First-principles data

When Au2 K1 Na1 O2 Rb4 (P4/mmm) (1/1 superlattice) is calculated with GGA-PBEsol, the volume is 29.6 Å³/atom.

We ran LDA on C1 Hf1 N1 Ti1 (P-6m2) (2/2 superlattice) and found that its volume is 10.6 Å³/atom.

We ran Stillinger-Weber (force field) on ordered ZnS0.5Se0.5 (P-4m2) and found that its volume is 21.5 Å³/atom.

We ran PBE+D3(BJ) on Zr2Br3Cl3 (P-62m) and found that its volume is 28.5 Å³/atom.

When ordered Cd0.5Zn0.5Te (P3m1) is calculated with MACE-MPA-0 (machine-learned potential), the volume is 33.2 Å³/atom.

When Nb1 Si8 Ta2 Ti1 (C222) (2/2 superlattice) is calculated with GGA-PBE, the volume is 14.6 Å³/atom.

We ran MACE-MPA-0 (machine-learned potential) on Mo1 N2 V1 (P-3m1) and found that its volume is 9.5 Å³/atom.

We ran GGA-PBE on Ag1 Co2 Pd1 (P-6m2) (1/1 superlattice) and found that its volume is 13.9 Å³/atom.

We ran PET-OMat-S (machine-learned potential) on N1 Sc1 (Fm-3m) and found that its volume is 11.5 Å³/atom. Experimentally, it has a volume of 10.94 Å³/atom (diffraction).

When 1T-HfS2 is calculated with PET-OMat-S+D3(BJ) (machine-learned potential), the volume is 21.5 Å³/atom.

When Be4 Br6 Cl1 I1 (Pm) (1/1 superlattice) is calculated with PET-OMat-S+D3(BJ) (machine-learned potential), the volume is 26.9 Å³/atom.

When ScVSiGe (P21) (2 + 2 superlattice) is calculated with WC, the volume is 15.8 Å³/atom.

When Hf1 N4 Ti1 Zr2 (Pmm2) (2/2 superlattice) is calculated with GGA-PBE, the volume is 11.5 Å³/atom.

We ran GGA-PBEsol on La1 Na1 O6 Sn1 Ti1 (P4/mmm) (2/2 superlattice) and found that its volume is 12.4 Å³/atom.

When In3As2P (P3m1) is calculated with GGA-PBEsol, the volume is 27.3 Å³/atom.

We ran r²SCAN on ordered MgSe0.5S0.5 (P4/nmm) (2/2 superlattice) and found that its volume is 19.0 Å³/atom.

We ran PET-MAD-S 1.6 (machine-learned potential) on Ag1 Cu2 In1 (P4/mmm) and found that its volume is 15.3 Å³/atom.

When ordered Mg0.5Cd0.5Te (P-4m2) is calculated with GGA-PBEsol, the volume is 33.8 Å³/atom.

When Ga4SbAs3 (P3m1) is calculated with GGA-PBEsol, the volume is 24.1 Å³/atom.

We ran RPBE on Co3 Mo1 Ni3 W1 (P3m1) (2/2 superlattice) and found that its volume is 12.0 Å³/atom.

We ran LDA on B2 Fe1 Ni1 (Amm2) and found that its volume is 7.6 Å³/atom.

When AlGaPAs (R3m) (2 + 2 superlattice) is calculated with MACE-MPA-0 (machine-learned potential), the volume is 22.1 Å³/atom.

When K2TaNbO6 (Fm-3m) (1 + 1 superlattice) is calculated with MACE-MPA-0 (machine-learned potential), the volume is 13.2 Å³/atom.

We ran PBE+D3(BJ) on ordered CdS0.5Se0.5 (P3m1) and found that its volume is 27.3 Å³/atom.

When α-MgSO4 is calculated with MACE-MPA-0 (machine-learned potential), the volume is 11.5 Å³/atom. When MgSO4 (Cmcm) is measured, the volume is 10.96 Å³/atom (4 K, diffraction).

We ran GGA-PBE on Au1 Pt1 (P4/mmm) (3/3 superlattice) and found that its volume is 16.7 Å³/atom.

When Co2 Ni1 Pt1 Si4 (Pmm2) (2/2 superlattice) is calculated with GGA-PBEsol, the volume is 11.9 Å³/atom.

We ran revPBE on Al1 Ga2 In1 P4 (P-42m) (1/1 superlattice) and found that its volume is 22.5 Å³/atom.

We ran GGA-PBE on ordered Al0.5Ga0.5N (P-3m1) (4/4 superlattice) and found that its volume is 10.8 Å³/atom.

We ran r²SCAN on Nb2Mo2W2IrPt (P1) (4 + 4 superlattice) and found that its volume is 16.0 Å³/atom.

When As1 Ga3 P1 Sb1 (Cm) is calculated with GGA-PBEsol, the volume is 23.5 Å³/atom.

We ran r²SCAN on chalcopyrite ZnSnSb2 and found that its volume is 31.6 Å³/atom.